Calculated properties

CaCr2Nb2O9 [No. 41] by PBE+U => unit cell dimension a 5.484 Å, b-axis length 24.37 Å, unit-cell parameter c 5.510 Å
Ni2PAs [Amm2], +3% uniaxial strain along [010] by DFT-PBEsol => unit cell dimension a 4.875 Å, b-axis length 3.600 Å, unit-cell parameter c 17.96 Å, theoretical density 7.058 g/cm³, avg. NN distance rNN 2.321 Å, distance from phosphorus to the closest atom in its first coordination shell 2.265 Å
Co5Pd3Si8 [No. 8], under uniaxial strain of +1% in the [100] direction by DFT-PBE => unit cell dimension a 12.05 Å, b-axis length 6.511 Å, unit-cell parameter c 5.311 Å, theoretical density 6.684 g/cm³, avg. NN distance rNN 2.305 Å, distance from silicon to the closest atom in its first coordination shell 2.239 Å
sulvanite-type Cu3Se4Ta by DFT-PBE => unit cell dimension a 5.738 Å, theoretical density 6.044 g/cm³, avg. NN distance rNN 2.466 Å; vs expt.: a = 5.661 Å (single crystal, 298 K, single-crystal X-ray diffraction)
Ge3Si3Y10 [No. 189], under uniaxial strain of -0.75% in the [0001] direction by DFT-PBE => unit cell dimension a 8.490 Å, unit-cell parameter c 6.357 Å, theoretical density 4.984 g/cm³, avg. NN distance rNN 2.953 Å, distance from germanium to the closest atom in its first coordination shell 2.922 Å, d_max from Ge to its first coordination shell 3.656 Å
HfNb2O10Zr2 [No. 166], (0001) plane strained biaxially by -2% by DFT-PBE => unit cell dimension a 3.505 Å, unit-cell parameter c 45.18 Å, theoretical density 7.324 g/cm³, avg. NN distance rNN 2.165 Å, distance from oxygen to the closest atom in its first coordination shell 2.153 Å, d_max from O to its first coordination shell 2.509 Å
YScSb4 [Amm2], at 0.5 GPa by DFT-PBE => unit cell dimension a 4.395 Å, b-axis length 4.303 Å, unit-cell parameter c 16.40 Å, theoretical density 6.646 g/cm³, avg. NN distance rNN 3.113 Å, distance from antimony to the closest atom in its first coordination shell 3.076 Å
BiInNiZn [No. 156], (0001) plane strained biaxially by +0.5% by DFT-PBEsol => unit cell dimension a 4.298 Å, unit-cell parameter c 4.997 Å, theoretical density 9.304 g/cm³, avg. NN distance rNN 2.563 Å, distance from bismuth to the closest atom in its first coordination shell 2.705 Å, d_max from Bi to its first coordination shell 3.257 Å
umangite (Cu3Se2) by DFT-PBEsol => unit cell dimension a 6.235 Å, unit-cell parameter c 4.336 Å, theoretical density 6.868 g/cm³, avg. NN distance rNN 2.420 Å, distance from selenium to the closest atom in its first coordination shell 2.399 Å, d_max from Se to its first coordination shell 2.502 Å; vs expt.: a = 6.402, c = 4.276 Å (umangite, tetragonal), density = 6.604 g/cm³ (umangite, tetragonal, 298 K, natural mineral)
NbO5Ta [No. 107] by DFT-PBE => unit cell dimension a 5.281 Å, unit-cell parameter c 9.636 Å, theoretical density 4.373 g/cm³, avg. NN distance rNN 1.917 Å
B4C2Ge [R3m], at 3 GPa by DFT-PBE => unit cell dimension a 2.681 Å, unit-cell parameter c 28.22 Å, theoretical density 3.969 g/cm³, avg. NN distance rNN 1.709 Å, average distance from the B site to its first coordination shell 1.680 Å
O4TiV [No. 119], (110) plane strained biaxially by -1% by DFT-PBE => unit cell dimension a 3.773 Å, unit-cell parameter c 9.481 Å, theoretical density 4.008 g/cm³, avg. NN distance rNN 1.926 Å, distance from titanium to the closest atom in its first coordination shell 1.933 Å, d_max from Ti to its first coordination shell 2.018 Å
ε-Fe, (0001) plane strained biaxially by +0.5% by DFT-PBEsol => unit cell dimension a 2.439 Å, unit-cell parameter c 3.830 Å, theoretical density 9.399 g/cm³, avg. NN distance rNN 2.377 Å, distance from iron to the closest atom in its first coordination shell 2.377 Å, d_max from Fe to its first coordination shell 2.439 Å; vs expt.: unstrained Fe (cubic): density = 7.86 g/cm³ (293 K)
EuPd2Sn2 [No. 129] by DFT-PBEsol => unit cell dimension a 4.536 Å, unit-cell parameter c 10.69 Å, theoretical density 9.092 g/cm³, avg. NN distance rNN 2.786 Å, distance from europium to the closest atom in its first coordination shell 3.452 Å, d_max from Eu to its first coordination shell 3.541 Å; vs expt.: a = 4.624, c = 10.458 Å (single crystal, single-crystal X-ray diffraction)
CoMnO5Sr2 [No. 46] by PBE+U => unit cell dimension a 16.07 Å, b-axis length 5.610 Å, unit-cell parameter c 5.492 Å
LaPd5 [No. 191], (0001) plane strained biaxially by +1.5% by DFT-r2SCAN => unit cell dimension a 5.428 Å, unit-cell parameter c 4.413 Å, theoretical density 9.895 g/cm³, avg. NN distance rNN 2.778 Å, distance from palladium to the closest atom in its first coordination shell 2.706 Å, d_max from Pd to its first coordination shell 2.714 Å; vs expt.: unstrained LaPd5 (P6/mmm): a = 5.3, c = 4.431 Å (diffraction)